Q: What does HSE06 give for wurtsalt ZnZrN2 (P3m1)?
A: The theoretical band gap E_g is 3.21 eV.

Task: estimate the r2SCAN+rVV10 result for Bi3Te (Pmm2).
Answer: magnetic moment 0.00 μ_B/atom

Q: What does r²SCAN give for a (010) slab of TlCu2O2 (Pbcm)?
A: The surface formation energy is 0.12 J/m2.

Q: What does r²SCAN give for Mg2PtSn (P63/mmc)?
A: The atomic volume is 19.5 Å3/atom.

Task: estimate the r2SCAN+D4 result for Ta2MoTe6 (C2/m).
Answer: magnetic moment 0.00 μ_B/atom

Task: estimate the r²SCAN result for Tb2MnIr3 (P63/mmc).
Answer: E_f -0.84 eV atom⁻¹

Task: estimate the r²SCAN result for Cu3Sn (P63/mmc).
Answer: shear modulus of elasticity 45 GPa and Young's modulus 119 GPa
As measured, Cu3Sn (Pmmn) has a shear modulus of 41.69 GPa (293 K, from Young's modulus and Poisson's ratio measured in compression). As measured, Cu3Sn (ε, orthorhombic, Cmcm) has a Young's modulus of 133.49 GPa.

Q: What does r²SCAN give for a (110) slab of Ta2Ni3 (P4/nmm)?
A: The r2SCAN-calculated energy of nondissociative adsorption of CH4 is -0.23 eV.

Q: What does r²SCAN give for Hf10Ga3Sb3 (P-62m)?
A: The compression modulus is 128 GPa.

Task: estimate the r2SCAN+rVV10 result for tetragonal AgInS2.
Answer: minimum anti-site pair energy 1.24 eV

Q: What does r2SCAN+U give for inverse spinel MgFe2O4 (Imma)?
A: The theoretical band gap E_g is 1.83 eV.

Q: What does HSE06 give for Cd3Zn2TeSe4 (Imm2)?
A: The theoretical min. direct gap is 1.28 eV and the theoretical E_g (with SOC) is 1.20 eV.

Task: estimate the PBEsol result for BaAu2Zn3 (C2/m) (compare: structure).
Answer: V_PBEsol 21.15 Å3/atom and PBEsol formation energy -0.392 eV atom⁻¹

Q: What does r²SCAN give for a neutral copper monovacancy in KCuPdSe5 (P21/m) (Cu-rich)?
A: The energy of formation is 0.91 eV.

Task: estimate the r²SCAN result for fcc Nd (no spin).
Answer: atomic volume 35.5 Å3/atom
As measured, Nd (P63/mmc) has a volume of 34.18 Å³/atom (diffraction).

Q: What does r²SCAN give for Nd2MgNi2 (P4/mbm)?
A: The shear modulus of elasticity is 25 GPa and the Young's modulus is 67 GPa.